{"formula": "(10-11)-oriented rubidium oxide surface", "sg": "R-3m, no. 166", "case": "film thickness 10.9 Å", "xc": "DFT (PBEsol)", "ionization potential (IP) [eV]": 1.7}
{"formula": "(001)-oriented B1 potassium fluoride surface", "case": "film thickness 5.4 Å", "xc": "PBE0@PBE", "ionization potential (IP) [eV]": 8.1, "experiment": "KF (Fm-3m): ionisation energy = 10.44 eV (photoelectric threshold)"}
{"formula": "GaTeCl", "sg": "Pnnm", "case": "sheet, 3 layers", "xc": "r²SCAN+D3(BJ)", "ionization potential (IP) [eV]": 6.8}
{"formula": "In2SeS", "sg": "R3m, no. 160", "case": "two-dimensional (2D) nanosheet, number of layers: 2", "xc": "HSE06@PBE", "remark": "doubtful", "ionization potential (IP) [eV]": 6.1}
{"formula": "chalcopyrite AgGaS2", "sg": "I-42d", "case": "(110) surface, 10.0 Å film", "xc": "HSE06@PBE", "ionization potential (IP) [eV]": 6.8}
{"formula": "Sb3GaSe2S2Te2", "case": "two-dimensional (2D) nanosheet", "xc": "hybrid DFT (HSE06)", "remark": "doubtful", "ionization potential (IP) [eV]": 5.1}
{"formula": "(100)-oriented costibite cobalt antimony sulfide surface", "case": "film thickness 3.6 Å", "xc": "DFT (PBEsol)", "ionization potential (IP) [eV]": 4.8}
{"formula": "SnGeSe4", "sg": "C2/m, no. 12", "case": "two-dimensional (2D) nanosheet, number of layers: 2", "xc": "PBE+D3(BJ)", "ionization potential (IP) [eV]": 5.7}
{"formula": "(0001)-oriented β-tin nitride surface", "case": "film thickness 8.6 Å", "xc": "PBEsol+D3(BJ)", "remark": "doubtful: the cell's symmetry or starting geometry may have kept it from a lower structure", "ionization potential (IP) [eV]": 5.8, "experiment": "Sn3N4 (Fd-3m): ionisation energy = 5.9 eV (film)"}
{"formula": "SnPtSe4", "sg": "C2/m", "case": "sheet, 1 layer", "xc": "optB88-vdW", "ionization potential (IP) [eV]": 5.8}
{"formula": "(11-20)-oriented InAlCTe surface", "sg": "R3m, no. 160", "case": "film thickness 7.2 Å", "xc": "DFT (PBEsol)", "ionization potential (IP) [eV]": 4.6}
{"formula": "(110)-oriented zinc-blende gallium arsenide surface", "sg": "F-43m, no. 216", "case": "film thickness 18.3 Å", "xc": "DFT (r2SCAN)", "ionization potential (IP) [eV]": 5.2, "experiment": "ionisation energy = 5.47 eV ((110) face, 300 K, photoelectric threshold)"}
{"formula": "WMoTe4", "sg": "Cm, no. 8", "case": "two-dimensional (2D) nanosheet, number of layers: 2", "xc": "PBE+D3(BJ)", "remark": "doubtful", "ionization potential (IP) [eV]": 4.7}
{"formula": "(110)-oriented germanium-I surface", "case": "4.0-Å-thick slab passivated with hydrogen", "xc": "BLYP", "ionization potential (IP) [eV]": 4.7}
{"formula": "(001)-oriented trirutile-type magnesium tantalate surface", "case": "film thickness 9.2 Å", "xc": "DFT-LDA", "ionization potential (IP) [eV]": 7.7}
{"formula": "4H-SiC", "sg": "P63mc", "case": "(10-10) surface, 8.0 Å film, hydrogen-capped", "xc": "rev-vdW-DF2", "ionization potential (IP) [eV]": 5.2}